Al2SrS4 in I422; HISS; V/N: 23.4 Å^3/atom
GeClBr in Pnma; HSE06 hybrid DFT; calculated minimum direct band gap: 3.645 eV
CoSe2 in Pnnm, on the lattice of CoTe2; HSE06 hybrid DFT; calculated energy band gap: 0.00 eV; vs expt.: unstrained CoSe2 (pyrite, Pa-3): band gap 0 eV (a metal, no gap)
AlRu4Ta3 in Cmmm; HSE06 hybrid DFT; calculated energy band gap: 0.00 eV
Co2ZrSb2 in I4/mmm; DFT (PBEsol); ΔHf: -0.13 eV/atom
Ir4PtAl5 in P4/mmm; DFT (PBEsol); ΔHf: -0.92 eV/atom
LiNbO3-type SnZnO3, +4.5% uniaxial strain along [1-100]; rigid-ion Morse (force field); strain energy per atom: 16.06 meV per atom; uniaxial stress (+ tensile, − compressive): 10.19 GPa
SnZnF6 in R-3; r2SCAN meta-GGA; V/N: 13.3 Å^3/atom; vs expt.: volume 13.55 Å³/atom (diffraction)
Sc2GeO in P6_3/mmc; MACE-MPA-0 (machine-learned potential) (remark: without LO-TO splitting); highest optical phonon frequency at Γ: 333 cm⁻¹
ScZnGa2 in R-3m; DFT (PBEsol); elastic constant C13: 50.91 GPa; elastic constant C33: 108.9 GPa; elastic constant C44: 50.45 GPa; direction-averaged ωp: 4.478 eV; intraband plasma frequency ωp (E ∥ ab): 4.315 eV; unscreened plasma frequency along c: 4.788 eV
Sb2AlAs3 in P-3m1; PET-MAD-S 1.6 (machine-learned potential); elastic constant C44: 48.20 GPa; Hill-averaged Poisson ratio: 0.263; polycrystalline longitudinal sound velocity: 4.464 km s⁻¹; polycrystalline shear wave velocity: 2.531 km s⁻¹; Debye temperature derived from elastic moduli: 297.1 K
AlHfSc2N in P4/mmm; MS2; V/N: 16.9 Å^3/atom